Calculated properties

According to r²SCAN, InBi (#186) has a volume of 38.6 Å³ per atom. Measurements on InBi (P4/nmm) find a volume of 29.88 Å³/atom (diffraction).
According to r2SCAN+rVV10, Cs4CuGaTe4 (#23) has a net moment of 0.00 μB per atom.
According to HSE, AgZn2InSe3S (#1) has a theoretical band gap of 1.57 eV.
At the r2SCAN+DMFT at 600 K level, CuGa2O4 (#141) (double counting: following, bands: r2scan, kelvin: 600) shows a magnetic ions' share of the states at the poorer edge of the gap by DMFT, taken as 0 if there is no gap or a wide band sets it of 48 %.
According to r2SCAN+rVV10, Y2TaS5 (#2) has a volume of 20.6 Å³ per atom.
According to r2SCAN+rVV10, Li6SbH2I(110) (#225) has a surface energy of 0.52 J/m².
According to r2SCAN+U, CoRuO3 (#2) has a largest atomic moment of 2.47 μB and a magnetisation of 0.22 T.
According to r2SCAN+U, AlVO2(BO3) (#2) (remark: the magnetic order is undecided) has a largest atomic moment of 0.85 μB, a magnetisation of 0.17 T and a lead of parallel spins over the best other order of 0.0 meV per magnetic atom.